Task: estimate the PET-MAD-S 1.6 (machine-learned potential) result for Sr₃CaSc₂Ag₈Ge₆ (space group No. 42).
Answer: volume per atom 22.1 Å³/atom

Q: What does r2SCAN give for Rb3K2CuAsP (space group R3m)?
A: The θD from elastic constants is 176.3 K.

Task: estimate the PBEsol result for Au_Pd (next to 8 Pd and 4 Sc) in LaScPd₆ (space group No. 123) (1 out of 24).
Answer: mean density of states in a window of roughly ±0.4 eV centred on EF 0.448 states/eV per atom

Task: estimate the r2SCAN result for HfAuAl (space group P-6m2).
Answer: length of lattice vector a 4.424 angstrom, unit-cell edge length c 3.165 angstrom, density 12.46 g/cm3, mean NN distance 2.704 angstrom and min. internuclear distance 2.554 angstrom

Task: estimate the PET-OMAD-S (machine-learned potential) result for a neutral C-on-N antisite (site 1 of 3) in Ta4WC2N3 (space group Cm) (30-atom cell, from the pure elements).
Answer: formation energy 2.07 eV

Task: estimate the r2SCAN result for a (110) thin film of Fe₄CoAl (approximately 8 Å thick, with Ga on the outermost Al sites).
Answer: mean density of states in a window of roughly ±0.2 eV centred on EF 0.524 states/eV per atom, electron spin polarization in an energy window around EF -43.32 % and largest local magnetic moment (spin contribution) 2.987 Bohr magnetons

Task: estimate the optB86b-vdW result for the (110) surface plane of Ba₂AuP (space group No. 225) (16.5 Å slab).
Answer: electron affinity (EA) 2.71 eV

Q: What does r2SCAN give for neutral Scᵢ in Sc₃ZnAl₃Ge₂ (space group No. 157) (27-atom supercell)?
A: The mean density of states in a window of roughly ±0.4 eV centred on EF is 0.494 states/eV per atom.

Task: estimate the HSE06 result for Ta5Mo4Pt (space group P4/mmm).
Answer: mean density of states in a window of roughly ±0.2 eV centred on EF 0.481 states/eV per atom

Q: What does PBEsol give for NaLiRa₂Ag₂As₄ (space group No. 21)?
A: The bulk modulus B is 50 GPa.

Task: estimate the BLYP result for the (110) surface plane of Pd₂In (space group No. 12) (14.7 Å slab).
Answer: mean density of states in a window of roughly ±0.2 eV centred on EF 0.345 states/eV per atom

Task: estimate the HISS result for neutral Vac_W (next to 4 Pd, 6 Pt and 2 W) in W₂Pt₃Pd (space group No. 25) (36-atom supercell).
Answer: mean density of states in a window of roughly ±0.4 eV centred on EF 0.395 states/eV per atom

Q: What does r2SCAN give for Ni_Co in CoPt₃ (space group No. 221) (1 out of 8) (remark: doubtful)?
A: The total magnetic moment per cell is 21.83 Bohr magnetons.

Q: What does HISS give for a sheet of SnGeS2Se2 (space group P21/m) (1 layer) (remark: doubtful)?
A: The electron effective mass m* is 0.34 m₀.

Q: What does r2SCAN give for WC-type MoN?
A: The volume per atom is 10.1 Å³/atom.
When MoN (P63mc) is measured, the volume is 10.01 Å³/atom (diffraction).

Q: What does HSE06 give for the (110) surface plane of Sc₅CoGa₄ (space group No. 123) (9.1 Å slab)?
A: The mean density of states in a window of roughly ±0.2 eV centred on EF is 0.357 states/eV per atom, the electron spin polarization in an energy window around EF is 5.34 % and the largest local magnetic moment (spin contribution) is 1.785 Bohr magnetons.